TaTi3C4 in Pm-3m was studied in r2SCAN, where its enthalpy of formation equals -1.03 eV/atom.
Within PET-MAD-S 1.6+D3(BJ) (machine-learned potential), AcHgO6I in P312 ((10-10)-plane biaxial strain: +1%) is found to have a V/N of 15.5 Å3/atom.
Within PBEsol, GaAl3N2As2 in P3m1 is found to have a V/N of 16.2 Å3/atom.
Within GFN1-xTB (tight binding), Ge6SiC in P3m1 ((0001)-plane biaxial strain: +1.5%) is found to have a V/N of 21.7 Å3/atom.
MoNiGe2 in P4mm (on the lattice of MoNiCu2) was studied in HSE06 (remark: doubtful: the average over energy may be far from the value at the Fermi level itself, and can even change the other way), where its electronic density of states near the Fermi level (within about 0.2 eV) equals 0.386 states/eV per atom.
Hf3SiO8 in I-42m (cell parameters taken from Hf3GeO8) was studied in HSE06, where its mean nearest-neighbour distance equals 1.890 Å and its avg. NN distance at the Si site (4 neighbors) equals 1.667 Å.
ordered Sn0.5Ge0.5 in P3m1 ((11-20)-plane biaxial strain: +1.5%) was studied in AM05, where its V/N equals 29.6 Å3/atom.
β-cuprous iodide in P-3m1 was studied in AFQMC, where its E_coh equals 2.810 eV/atom. When CuI (F-43m) is measured, the cohesive energy is 124.6 kcal/mol (298 K).
ordered ZrAl0.5In0.5 in Pmmm was studied in WC, where its electronic density of states near the Fermi level (within about 0.2 eV) equals 0.747 states/eV per atom and its mean Fermi velocity ⟨v_F⟩ equals 3.941 10⁵ m/s.
Within DD-RSH-CAM+SOC, Lu2O2Te in P-3m1 ((10-10)-plane biaxial strain: +0.5%) is found to have a calculated smallest direct gap of 1.081 eV.
Within r2SCAN, Sr2AuBiO6 in C2/m ((010)-plane biaxial strain: +1.6%) is found to have a V/N of 15.4 Å3/atom.
Within PET-OMat-S (machine-learned potential), InSc in P4/mmm is found to have a V/N of 22.6 Å3/atom.
TaTiMoP3 in R3 was studied in PBEsol, where its V/N equals 14.8 Å3/atom.
Within LDA, B1 indium(III) phosphide (uniaxial strain ε = -0.75% along [111]) is found to have a lowest optical phonon frequency at Γ (imaginary shown as negative) of 178.3 cm-1.
TiTaMo2 in Fm-3m was studied in PBEsol, where its a equals 6.322 Å, its density equals 11.06 g cm⁻³ and its mean nearest-neighbour distance equals 2.737 Å.
Within HSE06+D3(BJ), Hf2TiS2Se4 in P3m1 ((0001)-plane biaxial strain: -1.5%) (remark: doubtful) is found to have a calculated smallest direct gap of 0.803 eV.
Within r2SCAN, Ti4CuGaN2 in P-6m2 is found to have a room-temperature resistivity of 51.4 μΩ·cm.
Within PBEsol+SOC, TiAuAl in F-43m is found to have an effective mass of electrons of 0.55 m_0.
ErOF in P4/nmm was studied in HLE17, where its magnetization M equals 1.00 μB per atom.
BaAl2Ge2 in I4/mmm was studied in MACE-MPA-0 (machine-learned potential), where its V/N equals 24.2 Å3/atom. Experimentally, it has a volume of 23.56 Å³/atom (diffraction).
Within PBEsol, LaGe2TaO8 in I-4 is found to have a lowest optical phonon frequency at Γ (imaginary shown as negative) of 68.14 cm-1, an orientationally averaged electronic relative permittivity ε_r,∞ of 5.093, a lattice thermal conductivity at 300 K, averaged over x, y and z of 2.568 W/(m K), a κ_ph(300 K) perpendicular to the c axis of 2.929 W/(m K), an average lattice thermal conductivity of the isotopically pure crystal at 300 K of 2.572 W/(m K) and a mean long-wavelength refractive index of 2.257.
Mg4CdZnO6 in P-3m1 was studied in PBEsol, where its calculated energy band gap equals 2.19 eV.
CaRh2GaSi in I4mm was studied in PBEsol, where its enthalpy of formation equals -0.87 eV/atom.
Within HLE17, MgIn2Se2S2 in P1 is found to have a m_h* (harmonic average over directions) of 0.702 m_0.
Within r2SCAN+SOC, Rb4ZnSb2 in R-3m is found to have a calculated energy band gap of 1.10 eV.
Within PBEsol, hcp Ru in P63/mmc is found to have a Debye temperature from elastic wave velocities of 575.1 K. In the lab, it shows a Debye temperature of 600 K (0 K).
CsHg2GaSe4 in I222 was studied in r2SCAN+D4, where its effective mass of electrons equals 0.27 m_0.
Ni3In2Ge in P6/mmm was studied in r2SCAN+rVV10, where its electronic density of states near the Fermi level (within about 0.2 eV) equals 0.531 states/eV per atom.
Within PBEsol, Cu2CdCl4 in P-42m (cell parameters taken from Cu2ZnCl4) (remark: doubtful) is found to have an orientationally averaged electronic relative permittivity ε_r,∞ of 4.549 and a mean long-wavelength refractive index of 2.133.
Within MACE-MPA-0 (machine-learned potential), La3As2Sb in P-3m1 is found to have a lowest optical phonon frequency at Γ (imaginary shown as negative) of 73.70 cm-1.
Within PET-OMat-S (machine-learned potential), SrIn2P2 in R-3m (cell parameters taken from CaIn2P2) is found to have a lowest optical phonon frequency at Γ (imaginary shown as negative) of 59.47 cm-1.
HfV2S4Se2 in P-3m1 (on the lattice of HfZr2S4Se2) was studied in r2SCAN+D3(BJ), where its magnetization M equals 0.24 μB per atom.